Calculated properties

Q: What does r2SCAN meta-GGA give for the (110) surface of B20 manganese monosilicide?
A: The E_vac − E_F is 4.93 eV.

Task: estimate the HSE06 hybrid DFT result for HgAg₂SiSe₄ (I4̄2m).
Answer: net magnetization 0.00 μ_B/atom

Q: What does AFQMC on the volume (with the RPA's size correction) give for TiGeF₆ (Fm3̄m)?
A: The AFQMC bulk modulus is 66 GPa, the V_AFQMC is 17.19 Å³/atom and the relative AFQMC correction to the equilibrium volume is -0.1 %.

Task: estimate the r2SCAN meta-GGA result for Y₂Ba₃O₆ (I4/mmm).
Answer: G-modulus 37 GPa and Young's modulus E 99 GPa

Task: estimate the r2SCAN meta-GGA result for Rb₃BP₂ (C2/c).
Answer: bulk modulus B_0 18 GPa

Q: What does r2SCAN meta-GGA give for Ba₂GeAs₂ (P2₁/c)?
A: The bulk modulus B_0 is 36 GPa.

Task: estimate the r2SCAN meta-GGA result for the (10-11) surface of K2In7 (P-3m1).
Answer: surface energy 0.40 J m⁻²

Q: What does r2SCAN meta-GGA give for FeSi-type TcSi?
A: The volume is 13.3 Å³/atom.

Task: estimate the r2SCAN meta-GGA result for Mg₄SiS₆ (Cc).
Answer: theoretical energy band gap 3.32 eV

Task: estimate the r²SCAN+rVV10 result for Sn₂HgMgP₄ (I4̄).
Answer: G-modulus 30 GPa and Young's modulus E 79 GPa

Q: What does r2SCAN meta-GGA give for B20 nickel monosilicide (P2₁3)?
A: The bulk modulus B_0 is 204 GPa.
When it is measured, the bulk modulus is 161 GPa (powder, diamond anvil cell XRD at room temperature).

Task: estimate the r2SCAN meta-GGA result for the (010) surface of GaSc (Cmcm).
Answer: E_vac − E_F 3.27 eV

Task: estimate the HSE06 hybrid DFT result for Ba3Si2As4 (C2/c).
Answer: theoretical energy band gap 1.36 eV

Task: estimate the r2SCAN meta-GGA result for GaFeGe (Fddd).
Answer: crystal density 7.53 g cm⁻³, energy relative to competing phases 107 meV per atom, cohesive energy per atom 3.76 eV atom⁻¹ and total DOS at the Fermi energy 0.47 per eV per atom

Task: estimate the r2SCAN meta-GGA result for Be₈Na₆O₁₁ (P1̄).
Answer: crystal density 2.50 g cm⁻³, energy relative to competing phases 4 meV per atom and cohesive energy per atom 5.16 eV atom⁻¹

Task: estimate the r2SCAN meta-GGA result for Pd₉Mn₂Y (P4/mmm).
Answer: heat of formation -0.52 eV atom⁻¹

Task: estimate the TASK result for La₂LiCsS₄ (Cmcm).
Answer: theoretical energy band gap 3.21 eV

Task: estimate the r2SCAN meta-GGA result for the (112) surface of gamma-trititanium pentoxide (C2/c).
Answer: E_vac − E_F 4.10 eV

Task: estimate the r2SCAN meta-GGA result for Al₄CoGd (Pmma).
Answer: crystal density 5.28 g cm⁻³, energy relative to competing phases 0 meV per atom, cohesive energy per atom 4.36 eV atom⁻¹ and total DOS at the Fermi energy 0.22 per eV per atom

Q: What does r2SCAN meta-GGA give for the (211) surface of CaO₃ (Aea2) (remark: may be polar)?
A: The surface energy is 1.04 J m⁻².

Q: What does r²SCAN+rVV10 give for the (001) surface of KRuP (P4/nmm)?
A: The surface energy is 0.12 J m⁻².

Task: estimate the r2SCAN meta-GGA result for Ho2O2Se (I4/mmm).
Answer: heat of formation -3.42 eV atom⁻¹

Q: What does r2SCAN meta-GGA give for the (001) surface of ReSrO₄ (I4₁/a)?
A: The ionization potential is 4.03 eV.

Task: estimate the r2SCAN meta-GGA result for Al₄FeGd (Pmma).
Answer: heat of formation -0.38 eV atom⁻¹